Crystal, Symmetry, System, Method, Remark, Calculated VBM–CBM gap [eV], experimental value
YTaO4, Cmc21, +1.5% uniaxial strain along [001], TASK, -, 4.66, "unstrained YTaO4 (P2/c): band gap = 5.1 eV (powder, absorption edge and luminescence excitation)"
Mg4S2SeTe, P3m1, ε_biax = +2% in the (0001) plane, GW (G0W0 from PBE), -, 2.93, -
Ba3HfSnO7, I4mm, -, evGW0@r2SCAN, -, 4.92, -
Rh7Ag, Fm-3m, ε_biax = +1.2% in the (001) plane, vdW-DF3-opt2, -, 0.00, -
Ni2AuZn, I4/mmm, ε_biax = -2.25% in the (001) plane, r2SCAN-L, -, 0.00, -
TiS2, Pa-3, -, r2SCAN+D3(BJ), -, 0.00, "TiS2 (C6, P-3m1): optical gap = 0.7 eV (298 K, Ti1+xS2, x near 0)"
IrBO3, R-3c, -, DFT-r2SCAN, -, 2.02, -
Hf3Si3N8, R3, "biaxially strained by +4.5% in the (0001) plane, cell otherwise fixed", MS2, -, 2.80, -
ZnGeSe, P3m1, -, DFT-PBEsol, -, 0.00, -
Zr2HfS2Se4, P3m1, -, DFT-HSE06, -, 0.98, -
La2S2Te, Immm, -, DFT-PBEsol, -, 1.94, -
RbSbF4, C2, at the lattice parameters of CsSbF4, DSH, -, 8.39, -
MnNi3Te2Se2, Cmm2, -, PBEsol+SOC, -, 0.00, -
CoAl2SO8, Cmmm, +0.8% biaxial strain in the (001) plane, r2SCAN-L, doubtful: the gap is so narrow that the bands may be crossed or inverted, 0.02, -
fluorite-type purple gold, -, ε_biax = -2% in the (111) plane, SCAN, -, 0.00, "unstrained AuAl2 (Fm-3m): band gap = 0 eV (a metal, no gap)"
Na2BrI, Imma, -, HSE12, -, 4.85, -
CoSi2, C2/m, -, HSE03, -, 0.00, -
TlZnI3, C2/m, -, HSEsol, -, 3.59, -
Hf3Ru4N7, C2/m, -, vdW-DF2, -, 0.00, -
C50H48N6Se2, P-1, -, rVV10, -, 0.85, -
silver aluminum disulfide, P3m1, [11-20] axis strained uniaxially by -1%, B3PW91, -, 3.10, "unstrained AgAlS2 (I-42d): band gap = 3.19 eV (single crystal, 300 K, thermoreflectance)"
TaIrCu4, F-43m, -, DFT-PBEsol, -, 0.00, -
LuRu2GaC, Cmcm, -, DFT-HSE06, -, 0.00, -
beta-cesium lead tribromide, -, ε_biax = +1.2% in the (001) plane, optB86b-vdW, -, 1.93, -